Calculated properties

HSE run on IrGe (P63/mmc) finished: volume = 16.0 Å³/atom; vs experimental value: IrGe (Pnma): volume 15.37 Å³/atom (diffraction)